Calculated properties

brookite TiO2 (Pbca) was studied in Buckingham (force field), where its average volume per atom equals 10.6 Å3/atom. Experimentally, it has a volume of 10.72 Å³/atom (diffraction).
rubidium chromium oxide (RbCr11O17) (R3m, rhombohedral) was studied in PBE+U, where its average volume per atom equals 13.0 Å3/atom.
Hf2WMoN4 (C2/m) (+1.2% uniaxial strain along [010]) was studied in DFT-r2SCAN, where its average volume per atom equals 10.9 Å3/atom.
Within PET-OMat-S (machine-learned potential), RuCo2 (P-3m1) (remark: not the ground state) is found to have an average volume per atom of 12.1 Å3/atom.
Within DFT-PBE, Cr2Hf4CN (P-3m1, trigonal) is found to have an average volume per atom of 15.6 Å3/atom.
Si11C (Pm, monoclinic) (-0.5% biaxial strain in the (001) plane) was studied in Tersoff (force field), where its average volume per atom equals 17.8 Å3/atom.
Within DFT-PBE, iron cobalt silicide (Fe5CoSi5) (C2/m, monoclinic) is found to have an average volume per atom of 11.4 Å3/atom.
Within PET-OMAD-S+D3(BJ) (machine-learned potential), α-quartz silicon dioxide (+2.4% biaxial strain in the (0001) plane) is found to have an average volume per atom of 12.9 Å3/atom. In experiments on unstrained SiO2 (P3221), the volume is 12.54 Å³/atom (diffraction).
ordered Zr0.5Ti0.5O2 (I-4m2, tetragonal) (-1% biaxial strain in the (001) plane) was studied in DFT-PBE, where its average volume per atom equals 13.1 Å3/atom.
Hf2ZrGeO8 (R3m) was studied in DFT-PBEsol, where its average volume per atom equals 10.3 Å3/atom.
cinnabar-type mercuric selenide was studied in PBEsol+D3(BJ), where its average volume per atom equals 23.8 Å3/atom. Experiment gives HgSe (F-43m) a volume of 27.98 Å³/atom (diffraction).
Within revPBE+D3(BJ), HP3-silicon disulfide (+0.8% biaxial strain in the (001) plane) (remark: doubtful: it relaxed to a cell whose proportions differ from the given one's by over 8%) is found to have an average volume per atom of 20.1 Å3/atom. Experiment gives unstrained SiS2 (I-42d) a volume of 21.34 Å³/atom (diffraction).
InGa3Sb4 (Amm2) (at 4 GPa) was studied in DFT-PBE, where its average volume per atom equals 29.2 Å3/atom.
Within DFT-r2SCAN, Al5PAs4 (Cm) is found to have an average volume per atom of 22.4 Å3/atom.
α-CTa2 (P-3m1, trigonal) was studied in DFT-PBE, where its average volume per atom equals 13.9 Å3/atom. When CTa2 (P-3m1) is measured, the volume is 13.77 Å³/atom (293 K, diffraction).
Within PET-OMat-S (machine-learned potential), tantala (C2/m, monoclinic) (+2% biaxial strain in the (100) plane) is found to have an average volume per atom of 19.2 Å3/atom. Measurements on unstrained Ta2O5 (Pmmm) find a volume of 12.73 Å³/atom (diffraction).